With DFT (PBE), we obtain for trigonal HfMoN2 (No. 164) (-1.5% biaxial strain in the (0001) plane) a strain normal to the (0001) plane of 0.764 %.

Calculations on rhombohedral BaHfNCl (No. 160) with DFT (PBEsol) (remark: doubtful: the gap is so narrow that the bands may be crossed or inverted) yield a computed smallest direct gap of 0.116 eV.

Calculations on TiCoSi (Pnma) (on the lattice of VCoSi) with DFT (PBEsol) yield a mean distance to the nearest neighbour of 2.310 Å and a mean distance from the Ti site to its 15 nearest neighbours of 2.748 Å.

Experimentally, TiO2 (P42/mnm) has a highest zone-centre phonon of 826 cm⁻¹ (rutile, Raman). With r2SCAN meta-GGA, we obtain for rutile (titanium(IV) oxide) (remark: without LO-TO splitting) a highest zone-center phonon of 811 cm-1.

Calculations on monoclinic ZnN2H4S (No. 4) with DFT (PBEsol) yield an electron effective mass of 0.63 m_e.

With DFT (PBE), we obtain for monoclinic ordered Ge0.5Si1.5C3 (No. 8) a formation energy of 0.5 eV/atom.

With PET-OMat-S (machine-learned potential), we obtain for hexagonal ordered CoTiSi0.5Ge0.5 (No. 187) (remark: without LO-TO splitting) a highest zone-center phonon of 402 cm-1.

With DFT (PBE), we obtain for SnGe7 (Cm) (+1% biaxial strain in the (001) plane) a density of states within about 0.2 eV of the Fermi level of 0.053 states/eV per atom, an energy relative to the unstrained cell of 1.724 meV/atom and a mean in-plane stress, positive in tension of 1.058 GPa.

Calculations on monoclinic Nb2TiVO8 (No. 8) with DFT (PBEsol) yield a density of states within about 0.4 eV of the Fermi level of 0.398 states/eV per atom and a spin polarisation near the Fermi level of 61.93 %.

With r2SCAN+rVV10, we obtain for tetragonal MgSnO2 (No. 99) a formation energy of -2.0 eV/atom.

Calculations on rhombohedral YSc4N5 (No. 166) (-4.5% biaxial strain in the (0001) plane, other dimensions held) with PET-OMAD-S (machine-learned potential) yield an energy relative to the unstrained cell of 79.36 meV/atom and a mean in-plane stress, positive in tension of -26.20 GPa.

With DFT-LDA, we obtain for rhombohedral ordered PbSe0.5Te0.5 (No. 166) (-1% biaxial strain in the (0001) plane) (remark: without LO-TO splitting) a highest zone-center phonon of 128 cm-1.

Calculations on trigonal GaGe2InTe5 (No. 156) with LAK yield a density of states within about 0.2 eV of the Fermi level of 0.290 states/eV per atom.

Calculations on In2SeS (P-6m2) (at 0.5 GPa) with PET-MAD-S 1.6+D3(BJ) (machine-learned potential) yield a volume of 27 Å³/atom.

Calculations on trigonal AgCu2Sb (No. 156) with DFT-LDA yield a density of states within about 0.4 eV of the Fermi level of 0.362 states/eV per atom.

With DFT (PBEsol), we obtain for trigonal Fe3Mn6GeSi2 (No. 164) (-1.5% biaxial strain in the (0001) plane) a lattice constant a of 3.875 Å, a lattice constant c of 9.731 Å, a density of 8.213 g/cm³, a mean distance to the nearest neighbour of 2.376 Å, a shortest distance from Mn to its first shell of neighbours of 2.372 Å and a longest distance from Mn to its first shell of neighbours of 2.814 Å.

Calculations on Cs2PtI6 (Fm-3m) (+2.4% biaxial strain in the (111) plane, other dimensions held) with r2SCAN meta-GGA yield an energy relative to the unstrained cell of 3.473 meV/atom and a mean in-plane stress, positive in tension of 0.491 GPa.

Calculations on rhombohedral ordered AlAs0.5Sb0.5 (No. 160) with DFT (PBE) yield a bulk modulus of 56 GPa.

With r2SCAN meta-GGA, we obtain for double perovskite strontium magnesium tungstate (No. 87) a static dielectric constant of 21.

Calculations on monoclinic CoNi3Si8 (No. 12) with DFT (PBE) yield a density of states within about 0.4 eV of the Fermi level of 0.220 states/eV per atom.

Calculations on monoclinic Cu5NiSn2 (No. 6) (+1.6% uniaxial strain along [001], other dimensions held) with DFT (PBEsol) yield a density of states within about 0.2 eV of the Fermi level of 0.353 states/eV per atom, an energy relative to the unstrained cell of 1.893 meV/atom and a uniaxial stress, positive in tension of 2.947 GPa.

With PET-OMat-S (machine-learned potential), we obtain for SnCdSeTe (P4mm) a formation energy of -0.4 eV/atom.

Calculations on orthorhombic InGa2PSb2 (No. 44) (+0.8% uniaxial strain along [100]) with SevenNet-0 (machine-learned potential) yield a volume of 29 Å³/atom.

Measurements on unstrained GaP (F-43m) find a volume of 20.24 Å³/atom (diffraction). Calculations on wurtzite gallium monophosphide (+1.5% biaxial strain in the (11-20) plane) with GFN1-xTB (tight binding) yield a volume of 23 Å³/atom.